First-principles data

Ba1 H2 S2 (P$\bar{3}$m1) | r2SCAN+rVV10 | calculated band gap: 3.44 eV
Bi2 O1 Sr4 (I4/mmm) | r2SCAN0 | calculated band gap: 2.28 eV
Ge2 S1 Se1 (Pmc2$_1$) | DFT-HSE06 | calculated band gap: 1.38 eV; vs lab value: Ge2 S1 Se1 (alloy, Pnma): band gap = 1.38 eV (polarised absorption and photoreflectance)
Cs2S3 (Cmc21) | DFT-r2SCAN | calculated band gap: 1.66 eV
B2 C3 Ni2 Th3 (I4/mmm) | DFT-r2SCAN | calculated band gap: 0.00 eV
ScNi3Si2 (P6/mmm) | DFT-r2SCAN | calculated band gap: 0.00 eV
cubic BAs (F-43m) | HSEsol | calculated band gap: 1.75 eV; vs lab value: band gap = 1.82 eV (zincblende)
Ag4 As2 O5 (Pnna) | DFT-HSE06 | calculated band gap: 2.98 eV
Co1 Dy6 Te2 (Amm2), treated as non-magnetic | DFT-r2SCAN (remark: 4f levels left out) | calculated band gap: 0.00 eV
CaFeC (P4/nmm) | r2SCAN+rVV10 | calculated band gap: 0.00 eV
CaLu2Te4 (P2/m) | DFT-HSE06 | calculated band gap: 1.22 eV
O6 Sr2 Te1 Zn1 (C2/m) | DFT-r2SCAN | calculated band gap: 2.42 eV; vs lab value: band gap = 4.14 eV (powder, 298 K, diffuse reflectance)
Na1 O7 V3 (P1) | DFT-HSE06 | calculated band gap: 2.55 eV
O6 Sb2 Zn1 (P4$_2$/mnm) | DFT-r2SCAN | calculated band gap: 1.65 eV; vs lab value: band gap = 3.31 eV (single crystal, 295 K, UV-vis absorption edge)
Br6 K1 Rb2 Sb1 (Fm$\bar{3}$m) | DFT-HSE06 | calculated band gap: 3.60 eV
Mg5 Se1 Te4 (P3m1) | r2SCAN+rVV10 | calculated band gap: 2.44 eV